{"formula": "MgO3Zn2", "sg": "No. 164", "xc": "r2SCAN+D3(BJ)", "formation energy per atom [eV/atom]": -2.05}
{"formula": "InBiS", "case": "sheet", "xc": "PBEsol+D3(BJ)", "EA [eV]": 3.45}
{"formula": "Fe5Pt4Ni", "sg": "Pmmm", "xc": "hybrid DFT (HSE06)", "magnetic moment per atom [μ_B/atom]": 1.85}
{"formula": "PtS", "sg": "P42/m", "case": "Ru substituting for Pt (site 3 of 3), 12.5% Ru", "xc": "DFT (r2SCAN)", "lattice parameter a [angstrom]": 6.394, "cell length c [angstrom]": 6.703, "⟨d⟩ from the doped site to its 4 NNs [angstrom]": 2.349, "relative change in volume per atom [%]": -0.444}
{"formula": "InSr6Zn", "sg": "No. 12", "case": "Y substituting for Sr (12-fold site), 1 of 24 replaced", "xc": "DFT-PBEsol", "energy of substitution [eV]": 0.90}
{"formula": "CaAl2B2O7", "sg": "R32", "case": "Cd substituting for Al, 1 in 8", "xc": "DFT (r2SCAN)", "net spin magnetic moment per cell [μ_B]": 1, "maximum local spin moment [μ_B]": 0.506}
{"formula": "GaMgPt2", "sg": "No. 139", "xc": "DFT-PBEsol", "density of states within about 0.4 eV of the Fermi energy [states/eV per atom]": 0.247}
{"formula": "NiTa", "sg": "No. 129", "case": "Mo substituting for Ta, 1 of 16 replaced", "xc": "DFT (r2SCAN)", "lattice parameter a [angstrom]": 3.140, "cell length c [angstrom]": 5.754, "⟨d⟩ from the doped site to its 14 NNs [angstrom]": 2.849, "relative change in volume per atom [%]": -0.461}
{"formula": "BrTl", "sg": "No. 194", "measured": "BrTl (Pm-3m): band gap 2.68 eV", "xc": "TPSSh", "calculated widest band gap in the vicinity of the Fermi level [eV]": 2.732, "calculated electronic gap between occupied and empty levels [eV]": 2.732}
{"formula": "MgSbSe2I", "sg": "C2/m", "case": "(010) surface, 8.1 Å film", "xc": "HISS+SOC", "ionization potential [eV]": 6.37}
{"formula": "Cu2FeNi", "sg": "No. 99", "xc": "DFT (LDA)", "density of states within about 0.2 eV of the Fermi energy [states/eV per atom]": 0.751, "average Fermi velocity [10⁵ m/s]": 3.629, "spin polarisation near the Fermi level [%]": -38.92, "maximum local spin moment [μ_B]": 2.411}
{"formula": "Ba2RuInO6", "sg": "Fm-3m", "case": "Cl substituting for O, 1 in 18", "xc": "DFT (r2SCAN)", "remark": "not the ground state", "energy of substitution [eV]": 2.31}